At the DFT (r2SCAN) level, barium monogermanide in Cmcm shows a volume of 33.1 Å³ per atom. In the lab, it shows a volume of 32.45 Å³/atom (diffraction).
According to DFT (r2SCAN), YZr2Pt3Sb3Te in Cc has a volume of 21.9 Å³ per atom.
At the DFT (r2SCAN) level, KNa3Ta4Si8O28 in P1 shows a volume of 13.7 Å³ per atom.
According to DFT (r2SCAN), Mg3W2Mo3N10 in R3m has a volume of 9.6 Å³ per atom.
According to r2SCAN+rVV10, c-trizirconium tetranitride has a volume of 11.0 Å³ per atom. Experiment gives Zr3N4 (I-43d) a volume of 10.94 Å³/atom (diffraction).
According to DFT (r2SCAN), Ba3Pd2S in P63/mmc has a volume of 33.7 Å³ per atom.
According to r2SCAN+U, AlCrO3 in R3c has a volume of 9.1 Å³ per atom.
According to vdW-DF-cx, Ca6LaN2 in P-3m1 has a volume of 29.4 Å³ per atom.
At the DFT-PBEsol level, La4AlS3 in Pm-3m shows a volume of 26.0 Å³ per atom.
According to DFT (r2SCAN), MgZn2O3 in Imm2 has a volume of 11.8 Å³ per atom.
According to DFT (r2SCAN), discandium trisulfide in C2/m has a volume of 21.6 Å³ per atom.
At the DFT (r2SCAN) level, Hf4Co4SnSb3 in P-43m shows a volume of 18.4 Å³ per atom.
According to r2SCAN+rVV10, Ba2Sn in Fm-3m has a volume of 48.8 Å³ per atom.
At the DFT (r2SCAN) level, C14 Laves phase DyMg2 shows a volume of 25.8 Å³ per atom. Experiment gives DyMg2 (P63/mmc) a volume of 25.53 Å³/atom (diffraction).
At the r2SCAN+U level, CaMn4O5 in I4/m shows a volume of 11.5 Å³ per atom.
At the r2SCAN+rVV10 level, C20H56Br in C2 shows a volume of 10.0 Å³ per atom.
At the DFT (r2SCAN) level, Ni4AlSi3 in R3 shows a volume of 11.2 Å³ per atom.
According to DFT (r2SCAN), BaSbTe3 in P21/c has a volume of 37.2 Å³ per atom. In the lab, BaSbTe3 (P212121) shows a volume of 35.51 Å³/atom (diffraction).
According to DFT (r2SCAN), Y3Co2B2N3 in I4/mmm has a volume of 11.9 Å³ per atom.
At the HSEsol level, CdAu2SnS4 in P-1 shows a volume of 23.2 Å³ per atom.
According to DFT (r2SCAN), BaCaHg4 in P6/mmm has a volume of 28.9 Å³ per atom.
At the DFT (r2SCAN) level, RbGaP2 in P21 shows a volume of 26.3 Å³ per atom.
According to DFT (r2SCAN), Pt3B2 in P63/mmc has a volume of 12.3 Å³ per atom.
According to DFT (r2SCAN), YSi9O2 in P-3m1 has a volume of 18.3 Å³ per atom.